First-principles data

In the lab, C (Fd-3m) shows a volume of 5.67 Å³/atom (303 K, diffraction). r2SCAN+rVV10 gives simple hexagonal graphite (C) a mean atomic volume of 9.3 A^3/atom.
r2SCAN+D3(BJ) gives monoclinic Hf2Ti2VSe10 (C2/m) a mean atomic volume of 22.9 A^3/atom.
In experiments on TaSi2 (P6422), the volume is 14.47 Å³/atom (diffraction). hybrid DFT (HSE06) predicts that C40 TaSi2 (P6422) has a mean atomic volume of 14.4 A^3/atom.
MACE-MPA-0 (machine-learned potential) gives orthorhombic ScTaO4 (Cmmm) a mean atomic volume of 12.2 A^3/atom.
DFT (LDA) predicts that trigonal Sn2GeBr6 (P-31m) has a mean atomic volume of 30.1 A^3/atom.
r2SCAN+SOC gives BaInAs (Pnma) a mean atomic volume of 32.2 A^3/atom.
DFT (PBEsol) gives monoclinic Ga2AlInP3As (Cm) a mean atomic volume of 22.0 A^3/atom.
DFT (PBEsol) gives orthorhombic TiNb2Si6 (C222) a mean atomic volume of 14.2 A^3/atom.